Formula & Symmetry & System & experiment & Method & Remark & Result \\
\hline
TbCuTeS & P2_1/c & - & - & HSE & 4f levels left out & computed band gap 1.13 eV \\
Ta2WS6 & P63/mcm & - & - & GGA-PBEsol & - & bulk modulus 44 GPa \\
MgMo3F20 & P2_1/c & - & - & r²SCAN+U+rVV10 & - & shear modulus 8 GPa; Young's modulus 21 GPa \\
Cu8Ni4Fe3AlS16 & I-42m & - & - & r²SCAN & - & computed band gap 0.00 eV \\
Cd16Zn16OTe31 & Cmm2 & - & - & r²SCAN & - & volume 31.0 Å³/atom \\
KLa4Ti12Bi18 & C2/m & - & - & r²SCAN+rVV10 & - & elongation of the equilibrium shape 1.04; flatness of the equilibrium shape 3.53; share of the equilibrium shape on its main form of face 66 %; mean surface energy of the equilibrium shape 0.50 J/m²; formation energy of a 5 nm particle -0.408 eV per atom; sphericity of the equilibrium shape 0.70 \\
Fe7Ir6Sb7 & R3 & - & - & r²SCAN & - & energy of formation -0.10 eV/atom \\
Cd2GeTe4 & I-4 & (100) surface & - & r²SCAN & - & surface energy 0.31 J/m2 \\
MgBe4Se2S3 & Imm2 & - & - & r²SCAN+rVV10 & - & net moment 0.00 μB/atom \\
LiSbTe2 & R-3m & (0001)-oriented surface & - & r²SCAN+rVV10 & may be polar & surface energy 0.62 J/m2 \\
Be2SnSiP4 & Pmn2_1 & (010)-oriented surface, slab: large & - & the study of adsorption in HSE06+D4 (starting from r²SCAN+rVV10's structures) & - & adsorption energy of CO by HSE06+D4 -0.73 eV \\
Li3Ga2N3 & P63mc & - & - & HSE & - & energy of formation -0.51 eV/atom \\
TlSbO4 & P2/c & - & - & an optimally tuned hybrid with spin-orbit coupling & - & computed band gap 1.91 eV \\
Ca4Sb6O13 & Amm2 & - & - & a calculation of effective masses (r²SCAN on HSE06's structure, without spin-orbit coupling) & - & density-of-states mass of the electrons 1.76 mₑ; density-of-states mass of the holes 3.19 mₑ; mean hole mass 1.85 mₑ; electrons' least distance to the next band, among the states near their edge 0.61 eV; electron mass in the lightest direction 0.25 mₑ; electron mass in the heaviest direction 29.31 mₑ \\
CuInSe2 (copper indium diselenide) & Cmmm & - & CuInSe2 (I-42d): formation enthalpy -200 kJ/mol, or -0.52 eV/atom & r²SCAN+rVV10 & - & energy of formation -0.47 eV/atom \\
Ga5As3S3 & Pna2_1 & - & - & r²SCAN+rVV10 & - & shear modulus 34 GPa; Young's modulus 83 GPa \\
GdLuSiO5 & P21/c & - & - & PBEsol ΔSCF, scaled to measurement & - & energy of Ce³⁺'s lowest 4f-5d absorption 3.39 eV; energy of Ce³⁺'s 5d-4f emission 2.90 eV \\
Fe5Pt2 & I4/mmm & - & - & r²SCAN & the magnetic order is undecided & net moment 0.00 μB/atom \\
YIrO3 & R-3 & - & - & HSE & - & computed band gap 3.38 eV \\
TlMg13Te7Se7 & R3 & - & - & HSEsol & - & energy of formation -1.10 eV/atom \\
1T'-TaTe2 & C2/m & - & - & r²SCAN+rVV10 & - & energy of formation -0.43 eV/atom \\
Hg2Nb8N7 & P-3m1 & - & - & r²SCAN & - & density 9.89 g/cm³; energy above competing phases 105 meV/atom; cohesive energy 6.06 eV/atom; states at Fermi level 0.36 per eV per atom \\
trirutile nickel antimonate & - & - & - & r²SCAN+U & - & shear modulus 103 GPa; Young's modulus 263 GPa \\
Bi2Ti5Sn17O48 & C2/m & - & - & r²SCANh & - & computed band gap 1.69 eV \\
FeAsO3(SO4) & P-3 & - & - & r²SCAN+U+rVV10 & - & density 4.09 g/cm³; energy above competing phases 41 meV/atom \\
Cs3SiF7 & P4/mbm & - & - & HSE & - & computed band gap 8.06 eV \\
ScZrGe2 & P2/c & - & - & r²SCAN+rVV10 & - & bulk modulus 114 GPa \\
TiReSi4 & P4/mmm & - & - & r²SCAN & - & density 7.22 g/cm³; energy above competing phases 85 meV/atom; cohesive energy 5.53 eV/atom; states at Fermi level 0.22 per eV per atom \\
Ba4Ag3Si20 & P-43n & (210) surface & - & r²SCAN & - & surface energy 0.93 J/m2 \\
BaZr4Tc3Sb & I4/mmm & - & - & r²SCAN & - & energy of formation -0.59 eV/atom \\
Nb36O37 & Cmmm & (201)-oriented surface & - & r²SCAN & - & surface energy 2.08 J/m2 \\
KCuZrS3 & Cmcm & - & - & r²SCAN & - & bulk modulus 44 GPa \\